DFT results

Within PBEsol, Ca3CTe (Pm-3m) (-2.25% uniaxial strain along [001]) is found to have a volume per atom of 24.0 A^3/atom. Ba2ZrNbO6 (P4/mmm) (-1.5% uniaxial strain along [001]) was studied in PBE, where its volume per atom equals 14.4 A^3/atom. tetragonal AgGaS2 was studied in PBE, where its volume per atom equals 22.3 A^3/atom. As measured, it has a volume of 21.15 Å³/atom (diffraction). tetragonal PbTiO3 (P4mm) (under biaxial strain of -2% in the (110) plane) was studied in PBEsol, where its volume per atom equals 12.3 A^3/atom. In experiments on unstrained PbTiO3 (P4mm), the volume is 12.68 Å³/atom (298 K, diffraction). tetragonal Y2CuO4 (I4/mmm) (at 4 GPa) was studied in PBEsol, where its volume per atom equals 11.8 A^3/atom. orthorhombic Cs3Cl2Br (Immm) (uniaxial [100] strain of -2.4%) was studied in PET-MAD-S 1.6 (machine-learned potential), where its volume per atom equals 44.3 A^3/atom. Within r²SCAN+D3(BJ), hexagonal W2MoReS8 (P-6m2) (at 0.5 GPa) is found to have a volume per atom of 17.7 A^3/atom. trigonal ordered ScTa0.5Nb0.5N2 (P3m1) (at 10 GPa) was studied in PET-MAD-S 1.6 (machine-learned potential), where its volume per atom equals 10.4 A^3/atom. ThSbTe (P4/nmm) (+2% biaxial strain in the (100) plane) was studied in LDA, where its volume per atom equals 28.8 A^3/atom. Within PBE, orthorhombic InAlAsN (Pmm2) is found to have a volume per atom of 18.8 A^3/atom. tetragonal MgCu4O5 (I-4) was studied in MACE-MPA-0 (machine-learned potential), where its volume per atom equals 11.8 A^3/atom. trigonal SrCu2As2 (P-3m1) (under biaxial strain of -1.2% in the (0001) plane) was studied in PBEsol, where its volume per atom equals 19.9 A^3/atom. trigonal ordered In0.25Ga0.75Se0.5S0.5 (P3m1) (uniaxial [1-100] strain of -3%) was studied in PBE+D3(BJ), where its volume per atom equals 23.8 A^3/atom. Within PBE, Zr3GeO8 (I-42m) is found to have a volume per atom of 11.2 A^3/atom. Measurements on Zr3GeO8 (I-42m) find a volume of 10.91 Å³/atom (diffraction). Within MACE-MPA-0 (machine-learned potential), MnFeNi6 (P4/mmm) is found to have a volume per atom of 11.3 A^3/atom. orthorhombic Tl2Cu2SnS4 (Ibam) was studied in PBEsol, where its volume per atom equals 21.9 A^3/atom. Experiment gives it a volume of 22.58 Å³/atom (175 K, diffraction). monoclinic ordered W0.5Mo0.5Te2 (Cm) (at 3 GPa) was studied in LDA, where its volume per atom equals 23.2 A^3/atom. beta-cristobalite SiO2 (I-42d) (under biaxial strain of +0.5% in the (001) plane) was studied in Vashishta (force field), where its volume per atom equals 14.6 A^3/atom. Measurements on unstrained SiO2 (P3221) find a volume of 13.03 Å³/atom (diffraction). Within MACE-MPA-0 (machine-learned potential), Hf4NbC5 (I4/mmm) is found to have a volume per atom of 12.3 A^3/atom. Within PET-OMat-S (machine-learned potential), SnSiGe2 (Cm) is found to have a volume per atom of 25.6 A^3/atom. cubic NaH (Fm-3m) was studied in PBEsol, where its volume per atom equals 13.8 A^3/atom. Experimentally, it has a volume of 14.53 Å³/atom (diffraction). monoclinic ordered In0.25Ga0.25Al0.5N (Cm) (under biaxial strain of +1.6% in the (001) plane) was studied in PBE, where its volume per atom equals 12.4 A^3/atom. Within PBE+D3(BJ), monoclinic HfPtS4 (P2/m) is found to have a volume per atom of 19.7 A^3/atom. B13P2 (R-3m) (at 8 GPa) was studied in r2SCAN, where its volume per atom equals 8.6 A^3/atom. Within PET-OMAD-S (machine-learned potential), In4GaNAs4 (I-4m2) is found to have a volume per atom of 24.1 A^3/atom. MnFeF4 (Cmmm) was studied in PET-OMat-S (machine-learned potential), where its volume per atom equals 13.3 A^3/atom. rhombohedral Sb2Se3 was studied in LDA, where its volume per atom equals 25.6 A^3/atom. Experimentally, Sb2Se3 (Pnma) has a volume of 27.09 Å³/atom (diffraction). Within CHGNet 0.3.0+D3(BJ) (machine-learned potential), tetragonal ordered SrHf0.5Ti0.5O3 (P4/mmm) (uniaxial [100] strain of +1.5%) is found to have a volume per atom of 13.1 A^3/atom. trigonal In2AlP3 (P3m1) (under biaxial strain of +2% in the (11-20) plane) was studied in PBE, where its volume per atom equals 25.2 A^3/atom. trigonal ordered CdS0.5Se0.5 (P3m1) was studied in LDA, where its volume per atom equals 26.0 A^3/atom. YbSnWO6 (P4mm) (at 3 GPa) was studied in SevenNet-0 (machine-learned potential), where its volume per atom equals 13.6 A^3/atom. Within PBEsol, rhombohedral Ni3Cu3Sn2 (R3m) (at 10 GPa) is found to have a volume per atom of 12.4 A^3/atom.